Calculated properties

Within HSE12s, GaB₄P₄Sb [Imm2] (remark: doubtful) is found to have a theoretical direct gap Eg,dir of 0.309 eV. Zn2CdHgS3Se [Pm] was studied in SevenNet-l3i5 (machine-learned potential), where its G_VRH equals 18.45 GPa, its E_VRH equals 49.83 GPa, its max. Γ phonon freq. (computed cell) equals 280.6 cm⁻¹, its energy relative to the composition-weighted average of Cd₃HgS₃Se and Zn₃HgS₃Se in their Pm forms equals -4.951 meV/atom, its polycrystalline Poisson's ratio ν (Hill average) equals 0.350 and its polycrystalline longitudinal sound velocity equals 3.875 km s⁻¹. Within HISS+SOC, magnesium ditelluride (MgTe₂) [Pnnm] is found to have a theoretical VBM–CBM gap of 1.76 eV. Within DFT-r2SCAN, barium calcium tungsten oxide (Ba₂CaWO₆) [I4/m] (remark: without LO-TO splitting) is found to have a highest optical phonon frequency at Γ of 830 cm⁻¹. Experimentally, Ba2CaWO6 (I4/m) has a highest zone-centre phonon of 834 cm⁻¹ (powder, Raman). NbCoPtSi₂ [I4̄m2] was studied in DFT-r2SCAN, where its mean atomic volume equals 14.0 Å3/atom. Within MS-PBEl, ZnWF6 [P312] (remark: doubtful: a missing or small moment may come from starting with too little spin, or none) is found to have a density of states N(E) averaged over approximately EF ± 0.2 eV of 1.795 states/eV per atom. Within DFT-r2SCAN, BaAu2GaGe [I-4m2] (-2.25% biaxial strain in the (110) plane, other dimensions held) is found to have an avg. NN distance rNN of 2.778 angstrom, a minimum distance from Ge to its nearest neighbors of 2.599 angstrom and a maximum first-shell bond length around germanium of 2.599 angstrom. Within r2SCAN+D4, BaSrBiSbO6 [Cm] is found to have a mean atomic volume of 15.2 Å3/atom. Pt2Mo-type VNi2 [Immm] (-1.6% biaxial strain in the (010) plane) was studied in DFT-PBEsol, where its density of states N(E) averaged over approximately EF ± 0.2 eV equals 0.821 states/eV per atom, its mean carrier speed at the Fermi energy equals 3.697 10⁵ m/s, its strain energy equals 4.192 meV/atom and its mean in-plane stress (negative in compression) equals -3.977 GPa. Au3AsTe4 [I-42m] was studied in PET-OMAD-S (machine-learned potential) (remark: without LO-TO splitting), where its highest optical phonon frequency at Γ equals 176 cm⁻¹. Within DFT-PBEsol, PtNiSi [P3m1] (+3.6% uniaxial strain along [1-100]) is found to have a mean atomic volume of 13.2 Å3/atom. Within r2SCAN-L, Cs₂WO₂S₂ [C2/c] is found to have a theoretical direct gap Eg,dir of 3.031 eV. NbCr₂C₂ [R3̄m] was studied in DFT-PBEsol, where its mean atomic volume equals 10.3 Å3/atom. BaRaCaWO6 [F-43m] was studied in PBEsol+D3(BJ), where its E_form equals -2.95 eV atom⁻¹. GaAl₃BAs₅ [R3m] was studied in DFT-r2SCAN (remark: without LO-TO splitting), where its highest optical phonon frequency at Γ equals 641 cm⁻¹. La6SbPSe4 [C2/m] (on the lattice of La6AsPSe4) was studied in DFT-r2SCAN, where its density of states N(E) averaged over approximately EF ± 0.4 eV equals 0.467 states/eV per atom.